Formula	Symmetry	System	Functional	Remark	Result	measured
PbSi4C5	I-4	neutral point defect Si_i, 30-atom simulation cell	DFT-PBEsol	doubtful	computed E_gap (HOMO-LUMO) 0.116 eV	-
kesterite CZTSe	-	-	PBE+D3(BJ)	doubtful: the k-points may have missed a band edge, or a crossing of bands	computed E_gap (HOMO-LUMO) 0.026 eV	-
SnSi5	P2_1/m	neutral point defect V_Si (site 3 of 5), 24-atom simulation cell	DFT-PBEsol	-	computed E_gap (HOMO-LUMO) 0.000 eV	-
Ga5AlN4P2	Cm	-	PBE+D3(BJ)	-	computed E_gap (HOMO-LUMO) 0.000 eV	-
MnNiCl4	-	atomically thin sheet	hybrid DFT (HSE06)	-	computed E_gap (HOMO-LUMO) 3.490 eV; largest atomic spin magnetic moment 4.549 μB	-
cubic boron arsenide	-	neutral point defect As_i, 54-atom simulation cell	DFT-PBE	doubtful: the moment doesn't fit the electron count, so bands are partly filled on this k-mesh	computed E_gap (HOMO-LUMO) 0.000 eV	-
sodium iron trifluoride (NaFeF3)	Cmcm	-	hybrid DFT (HSE06)	-	computed E_gap (HOMO-LUMO) 3.404 eV; largest atomic spin magnetic moment 3.505 μB	NaFeF3 (Pnma): ordered moment 4.246 μB (for Fe, 2 K, neutron powder diffraction)
In6GaAlN8	P3m1	neutral N interstitial, 32-atom cell	HSE06+D3(BJ)	doubtful: the step to a band edge, which was taken from another method's bands, may not hold here	computed E_gap (HOMO-LUMO) 0.127 eV	-